DFT results

1. GaB2N3 (space group P3m1, no. 156): HSE V/N 7.6 Å³ per atom
2. cobalt disilicide (space group I4/mcm, no. 140), at 1.5 GPa: r²SCAN V/N 11.7 Å³ per atom [experiment: CoSi2 (Fm-3m) at ambient pressure: volume 12.87 Å³/atom (diffraction)]
3. Ca2VO4 (space group I4/mmm, no. 139): r2SCAN+rVV10 V/N 11.7 Å³ per atom
4. WVN (space group P3m1, no. 156): GGA-PBEsol V/N 11.2 Å³ per atom
5. NaLa2NbO6 (space group R3, no. 146): MACE-MPA-0 (machine-learned potential) V/N 15.1 Å³ per atom
6. cuprite red copper oxide, -1.5% uniaxial strain along [110]: rigid-ion Morse (force field) V/N 12.9 Å³ per atom [experiment: unstrained Cu2O (Pn-3m): volume 12.96 Å³/atom (diffraction)]
7. SrMgZnGa2 (space group I-4m2, no. 119), at 3 GPa: r2SCAN+D3(BJ) V/N 20.4 Å³ per atom
8. MgCd3Te4 (space group P3m1), +2% uniaxial strain along [1-100]: r²SCAN V/N 35.1 Å³ per atom
9. CsI2 (space group C2/m, no. 12), -2% biaxial strain in the (100) plane: GGA-PBEsol V/N 50.6 Å³ per atom
10. Zr5Mo (space group Cmmm, no. 65): BEEF-vdW V/N 21.9 Å³ per atom
11. TiSi2-type titanium digermanide: GGA-PBEsol V/N 15.5 Å³ per atom [experiment: volume 15.97 Å³/atom (diffraction)]
12. Mg4GaSn (space group P4/mmm): GGA-PBEsol V/N 23.9 Å³ per atom